First-principles data

At the HSE06 hybrid DFT level, orthorhombic perovskite NdVO3 (remark: 4f levels left out) shows a theoretical band gap of 2.81 eV.
At the HSE06 hybrid DFT level, zirconium triselenide [P21/m] shows a theoretical band gap of 0.55 eV. In experiments on it, the optical gap is 1.25 eV (ZrSe3 type).
According to HSE06 hybrid DFT, gamma-YPS has a theoretical band gap of 6.73 eV.
According to DD-r2SCANH with spin-orbit coupling, CuC3N3H4Cl [P-1] has a theoretical band gap of 5.23 eV.
According to HSE06 hybrid DFT, beta-NaVO3 [Pnma] has a theoretical band gap of 4.65 eV. Experimentally, NaVO3 (C2/c) has a band gap of 3.1 eV (powder, 295 K, diffuse reflectance).
At the HSE06 hybrid DFT level, potassium digermanate [C2/c] shows a theoretical band gap of 5.06 eV.
At the r2SCAN meta-GGA level, TiP [Fm-3m] shows a theoretical band gap of 0.00 eV.
At the HSE06 hybrid DFT level, Cs3Te2S [P-62m] shows a theoretical band gap of 1.37 eV.
According to HSE06 hybrid DFT, Sr2Sn(OH)8 [P21/c] has a theoretical band gap of 5.80 eV.
At the HSE06 hybrid DFT level, Ba2CrSbO6 [P63/mmc] shows a theoretical band gap of 2.08 eV.
At the DD-RSH-CAM with spin-orbit coupling level, CaGe(BO3)2 [R-3] shows a theoretical band gap of 8.96 eV.
According to DD-RSH-CAM, calcium magnesium nitride [P-3m1] has a theoretical band gap of 3.68 eV. As measured, CaMg2N2 (P-3m1) has a band gap of 3.2 eV (trigonal P-3m1, powder, 300 K, diffuse reflectance).
At the G0W0 with spin-orbit coupling level, In3AlP4 [P-43m] shows a theoretical band gap of 2.10 eV. As measured, In3AlP4 (alloy, P63mc) has a band gap of 2.05 eV (nanostructure, 300 K, cathodoluminescence).
At the r2SCAN meta-GGA level, dysprosium selenide (Dy4Se7) [Pc] (remark: 4f levels left out) shows a theoretical band gap of 0.00 eV.
At the HSE06 hybrid DFT level, MnTi7S24 [P1] shows a theoretical band gap of 0.94 eV.
At the HSEsol level, magnesium zirconium tin arsenide (Mg8ZrSn7As16) [I-4] shows a theoretical band gap of 1.54 eV.
At the r2SCAN meta-GGA level, niobium molybdenum carbide (Nb2Mo2C3) [C2/m] shows a theoretical band gap of 0.00 eV.
At the HSEsol level, In24Al7SbN32 [P1] shows a theoretical band gap of 0.81 eV.
At the r2SCAN meta-GGA level, intermetallic Ti2Co3Sn2 [R3m] shows a theoretical band gap of 0.00 eV.
According to HSE06 hybrid DFT, CuAlGeS4 [I-4] has a theoretical band gap of 2.94 eV.
According to r2SCAN meta-GGA, titanium gallium silicide (Ti6GaSi) [P-6m2] has a theoretical band gap of 0.00 eV.
At the r2SCAN meta-GGA level, nickel aluminum germanide (Ni6AlGe) [P4/mmm] shows a theoretical band gap of 0.00 eV.
According to HSE06 with spin-orbit coupling, Zn5Al2S8 [I-4m2] has a theoretical band gap of 3.61 eV.
According to r2SCAN meta-GGA, Co2In2GeO8 [C2/m] has a theoretical band gap of 1.52 eV.